Crystal	Symmetry	System	Method	Remark	Result	experiment
černýite (Cu$_2$CdSnS$_4$)	-	$\mathrm{Si_{S}}$ center, 1 in every 16 substituted	r²SCAN	-	cell parameter a 5.570 Å; c lattice constant 10.99 Å; atomic volume change ΔΩ/Ω$_0$ 0.536 %	-
Ga$_{14}$Se$_7$Bi$_2$Te$_{12}$	P1	dopants far apart	r²SCAN	-	cell parameter a 10.33 Å; lattice constant b 11.05 Å; c lattice constant 11.06 Å; minimum distance between the two bismuth atoms 5.342 Å	-
RhCo4	P-6m2	Zn substituting for Co (site 4 of 5), 4.17% Zn	r²SCAN	-	cell parameter a 2.565 Å; c lattice constant 20.35 Å; mean distance between the dopant and its 12 nearest neighbours 2.542 Å; atomic volume change ΔΩ/Ω$_0$ 0.725 %	-
W$_2$B	I4/mcm	$\mathrm{Pb_{W}}$ center, 6.25% Pb doping	r²SCAN	-	cell parameter a 5.624 Å; c lattice constant 4.773 Å; mean distance between the dopant and its 15 nearest neighbours 2.856 Å; atomic volume change ΔΩ/Ω$_0$ 2.251 %	-
tavorite-type HFeSO$_5$	-	-	r²SCAN	not the ground state	cell parameter a 7.445 Å; lattice constant b 7.169 Å; c lattice constant 7.385 Å	-
YSc$_2$Ni$_3$	P4/mmm	-	r²SCAN	-	cell parameter a 3.216 Å; c lattice constant 9.692 Å; mass density 5.879 g cm⁻³; ⟨d$_{NN}$⟩ 2.742 Å; minimum interatomic distance 2.691 Å	-
FeWO4Cl	P4/nmm	-	r²SCAN+rVV10	not the ground state	cell parameter a 6.671 Å; c lattice constant 5.261 Å; mass density 4.811 g cm⁻³; ⟨d$_{NN}$⟩ 1.862 Å; mean interlayer distance 5.261 Å	a = 6.677, c = 5.27 Å (diffraction)
Ba$_2$LaTaO$_6$	R$\bar{3}$	$\mathrm{Hf_{Ba}}$ center, 12.5% Hf doping	HSE	-	cell parameter a 6.127 Å; c lattice constant 14.56 Å; mean distance between the dopant and its 3 nearest neighbours 2.159 Å; atomic volume change ΔΩ/Ω$_0$ -2.024 %	-